Simulation summary

compound & space group & case & method & remark & result & measured \\
\hline
orthorhombic VS (vanadium sulfide) & Cmcm, orthorhombic & same cell size and shape as VSe & AM05 & - & maximum atom-resolved spin moment 2.158 μB & - \\
trigonal In$_2$Cu intermetallic & P$\bar{3}$m1, trigonal & - & r²SCAN & - & density 7.688 g/cm³; average nearest-neighbour interatomic distance 2.803 Å; lattice parameter along the a axis 3.249 Å; cell parameter along the c axis 13.85 Å; average nearest-neighbor distance at the 12-coordinate In site 3.223 Å & - \\
orthorhombic TiRu$_6$Si$_5$ (titanium ruthenium silicide) & Cmmm, orthorhombic & uniaxial strain ∥ [010]: -0.5% & HSE & - & N(E) within ~0.4 eV of E$_F$ 0.092 states/eV per atom; energy relative to the unstrained structure 0.293 meV atom⁻¹; uniaxial tensile stress (negative in compression) -1.525 GPa & - \\
rhombohedral CB$_4$Cl$_6$O & R3m, rhombohedral & at 4 gigapascals & r2SCAN+D3(BJ) & - & calculated VBM–CBM gap 4.31 eV & - \\
rhombohedral Hf$_5$Ga$_2$C$_3$ (hafnium gallium carbide) & R$\bar{3}$m, rhombohedral & - & r²SCAN & - & cell volume per atom 15.4 A^3/atom & - \\
tetragonal Ta$_2$B (tantalum boride) & I4/mcm, tetragonal & - & HSE & - & cell volume per atom 13.6 A^3/atom & volume 13.56 Å³/atom (diffraction) \\
monoclinic Ni$_3$AgSn$_2$Bi intermetallic & Cm, monoclinic & - & r²SCAN & - & calculated VBM–CBM gap 0.00 eV & - \\
monoclinic IrAu$_5$ intermetallic & C2/m, monoclinic & - & PET-OMat-S (machine-learned potential) & - & bulk modulus B$_0$ 156 GPa & - \\
rhombohedral Zn$_3$S$_2$Se & R3m, rhombohedral & - & r2SCAN+SOC & - & hole effective mass m$_h$* harmonically averaged over directions 0.392 m_e & - \\
tetragonal NiSr$_3$N$_2$O & P4/mmm, tetragonal & - & HSE & not the ground state & calculated VBM–CBM gap 2.02 eV & - \\
tetragonal CaCdO$_2$ (calcium cadmium oxide) & P4/mmm, tetragonal & - & DFT-LDA & doubtful: it includes the strain energy of another functional's geometry & ΔE$_f$ -2.29 eV/atom & - \\
CrGa & Pm-3m & -1.6% uniaxial strain along [111] & r²SCAN & - & magnetic moment per atom 0.00 μB per atom & - \\
Cr2Ni2AgAu3 & Fmmm & - & rVV10 & - & magnetic moment per atom 1.02 μB per atom & - \\
cubic MgW$_5$Se$_8$ (magnesium tungsten selenide) & F$\bar{4}$3m, cubic & - & r²SCAN & doubtful: the gap is so narrow that the bands may be inverted & hole effective mass m$_h$* harmonically averaged over directions 1.382 m_e & - \\
cubic Ti$_3$Pt intermetallic & Pm$\bar{3}$n, cubic & strained +0.75% in shear between [110] and [001] & GGA-PBEsol & - & calculated VBM–CBM gap 0.00 eV & unstrained Ti3Pt (Pm-3n): band gap 0 eV (a metal, no gap) \\
cubic CoLiC$_4$O$_4$ & P$\bar{4}$3m, cubic & at 4 gigapascals & DD-RSH-CAM & - & calculated VBM–CBM gap 7.48 eV & - \\
monoclinic Cu$_2$MoO$_4$ (copper molybdenum oxide) & C2/c, monoclinic & - & GW (G0W0 from HSE06) & - & calculated direct band gap 2.278 eV & - \\
trigonal NaRhS$_2$ (sodium rhodium sulfide) & P$\bar{3}$m1, trigonal & - & HSE & - & wavenumber of the lowest-lying optical phonon at the Brillouin zone centre (negative if imaginary) 124.3 1/cm & - \\
tetragonal FeSr$_2$AsO$_6$ & I4/m, tetragonal & moments aligned ferromagnetically & DFT-LDA & - & ΔE$_f$ -2.33 eV/atom & - \\
monoclinic LaK$_2$SbTe$_3$S & Pm, monoclinic & - & r2SCAN+D3(BJ)+SOC & doubtful & electron band mass 0.33 m_e & - \\
hexagonal SrGa$_2$ intermetallic & P6/mmm, hexagonal & uniaxial strain ∥ [1$\bar{1}$00]: +4.5% & PBEsol+D3(BJ) & without LO-TO splitting & top zone-centre optical mode 228 1/cm & - \\
rhombohedral ScCr$_2$AlO$_6$ (scandium chromium aluminum oxide) & R3, rhombohedral & uniaxial strain ∥ [0001]: +0.8% & rigid-ion Morse (force field) & - & cell volume per atom 10.0 A^3/atom & - \\
orthorhombic Ti$_8$SiGeC$_4$S$_2$ & Imm2, orthorhombic & at 4 gigapascals & PET-MAD-S 1.6 (machine-learned potential) & - & cell volume per atom 12.5 A^3/atom & - \\
SnGeSi4C4 & Cm & -1.2% biaxial strain in the (010) plane & PET-OMAD-S (machine-learned potential) & - & energy relative to the unstrained structure 4.439 meV atom⁻¹; average in-plane stress (tensile positive) -4.599 GPa & - \\